DFT results

Q: What does DFT-r2SCAN give for wurtz-stannite Ag2ZnSiS4 (+2% equibiaxial strain in (001), other strain components zero)?
A: The computed energy band gap is 1.7 eV.
Experimentally, unstrained Ag2ZnSiS4 (Pc) has an optical gap of 3.28 eV (at an unstated temperature, by diffuse reflectance spectroscopy).

Q: What does DFT-HSE06 give for GeSiN2O in #8 (under biaxial strain of +1% in the (001) plane)?
A: The computed energy band gap is 5.3 eV.

Q: What does GW (G0W0 from r2SCAN) give for orthorhombic perovskite potassium niobate (applied [001]–[100] shear of +1.12%)?
A: The computed energy band gap is 3.6 eV.

Task: estimate the DFT-HSE06 result for silver aluminum sulfide (AgAlS2) in #156 (applied [0001]–[11-20] shear of +1.12%).
Answer: computed energy band gap 2.9 eV
In the lab, unstrained AgAlS2 (chalcopyrite, I-42d) shows a band gap of 3.13 eV.